Computed values

| Compound | Symmetry | System | Functional | Remark | Result | expt. |
|---|---|---|---|---|---|---|
| TiNb2HfO8 | Pm | +1.2% uniaxial strain along [100] | DFT-LDA | - | D(E) averaged from about 0.4 eV below to about 0.4 eV above E_F 0.438 states/eV per atom | - |
| BiSbS3 | R3m | -3% uniaxial strain along [1-100] | LAK | - | theoretical min. direct gap 0.865 eV | - |
| cubic BTO | - | +3% biaxial strain in the (001) plane, other dimensions held | rigid-ion Morse (force field) | - | strain energy per atom 23.24 meV/atom; average in-plane normal stress (+ tensile, − compressive) 8.925 GPa | - |
| wurtzite AlP | P63mc | - | PET-OMat-S+D3(BJ) (machine-learned potential) | - | volume per atom 20.3 Å³ per atom | - |
| SnSi5C6 | Cm | -1.2% biaxial strain in the (001) plane | DFT (PBEsol) | - | theoretical min. direct gap 1.183 eV | - |
| buetschliite (CaK2C2O6) | - | -1.5% biaxial strain in the (0001) plane, other dimensions held | DFT (PBE) | - | electron effective mass 0.77 m0 | - |
| Mn6W6B | Fd-3m | - | DFT (PBE) | - | volume per atom 12.9 Å³ per atom | - |
| vanadium monoxide | I4/mmm | - | DFT (PBE) | - | volume per atom 9.8 Å³ per atom | VO (Fm-3m): volume = 8.74 Å³/atom (diffraction) |
| H2CdO2 | P-3m1 | - | rev-vdW-DF2 | - | density ρ 4.846 g/cm^3; average nearest-neighbor distance 1.249 angstrom; length of lattice vector a 3.545 angstrom; c lattice constant 4.611 angstrom; avg. NN distance at the Cd site (6 neighbors) 2.328 angstrom | density = 4790 kg/m³ (trigonal, 288 K), a = 3.48, c = 4.67 Å (CdI2 type) |
| AlRuLa2O6 | P4/mmm | at 3 GPa | DFT (PBEsol) | - | length of lattice vector a 3.839 angstrom; c lattice constant 7.663 angstrom; density ρ 7.380 g/cm^3; average nearest-neighbor distance 2.049 angstrom; smallest first-neighbour distance of aluminum 1.835 angstrom; longest Al bond length in the first coordination shell 1.919 angstrom | - |
| SiSn | Fm-3m | - | DFT (PBEsol) | - | D(E) averaged from about 0.2 eV below to about 0.2 eV above E_F 0.524 states/eV per atom; ⟨v_F⟩ 13.04 10⁵ m/s | - |
| alpha-silver orthovanadate | - | -0.75% biaxial strain in the (001) plane | r2SCAN meta-GGA | without LO-TO splitting | ω_max(Γ) 816 cm⁻¹ | unstrained Ag3VO4 (C2/c): highest zone-centre phonon = 822 cm⁻¹ (powder, 295 K, Raman spectroscopy) |